{"compound": "ordered Na0.5Li0.5FeP", "space_group": "P4mm, No. 99", "method": "PET-MAD-S 1.6 (machine-learned potential)", "volume per atom [Å^3/atom]": 15.1}
{"compound": "WTaSe4", "space_group": "P-6m2, No. 187", "method": "r2SCAN+rVV10", "volume per atom [Å^3/atom]": 21.5}
{"compound": "ordered Sn0.5Si0.5S2", "space_group": "P2/m, No. 10", "method": "PET-OMAD-S+D3(BJ) (machine-learned potential)", "volume per atom [Å^3/atom]": 19.0}
{"compound": "HfSSe", "space_group": "C2/m, No. 12", "method": "optB88-vdW", "volume per atom [Å^3/atom]": 23.8}
{"compound": "HgZnSeTe", "space_group": "R3m", "system": "-3% biaxial strain in the (10-10) plane", "method": "r2SCAN+rVV10", "volume per atom [Å^3/atom]": 27.7}
{"compound": "BaMg4", "space_group": "I4/mmm", "method": "DFT-PBEsol", "volume per atom [Å^3/atom]": 31.0}
{"compound": "MgSiN2", "space_group": "P3m1", "method": "DFT-PBE", "volume per atom [Å^3/atom]": 11.1}
{"compound": "chalcopyrite copper gallium selenide", "method": "PBE+D3", "volume per atom [Å^3/atom]": 22.1, "experimental value": "volume = 21.76 Å³/atom (293 K, diffraction)"}
{"compound": "InGa2N3", "space_group": "Imm2", "method": "DFT-r2SCAN", "volume per atom [Å^3/atom]": 12.6}
{"compound": "ordered Sn0.125Si0.875", "space_group": "Amm2, No. 38", "method": "WC", "volume per atom [Å^3/atom]": 21.6}
{"compound": "Zn3SSeTe", "space_group": "Imm2, No. 44", "method": "DFT-PBE", "volume per atom [Å^3/atom]": 24.7}
{"compound": "ordered Cs0.5K1.5Se3", "space_group": "Cm, No. 8", "method": "DFT-PBEsol", "volume per atom [Å^3/atom]": 31.0}